* ordered Sc0.5In0.5N (I41/amd, tetragonal), at 10 GPa: DD-RSH-CAM calculated band gap 2.72 eV
* CdZrF6 (Fm-3m), at 16 GPa: HISS calculated band gap 9.01 eV
* SnAg2BaS4 (I222, orthorhombic), -1.2% uniaxial strain along [010]: TASK calculated band gap 1.52 eV [observed: unstrained SnAg2BaS4 (I222): band gap = 1.77 eV (powder, UV-Vis-NIR diffuse reflectance)]
* Mg3N2 (P63/mmc, hexagonal), -1.5% biaxial strain in the (0001) plane: SG4 calculated band gap 1.29 eV [observed: unstrained Mg3N2 (Ia-3): band gap = 2.8 eV]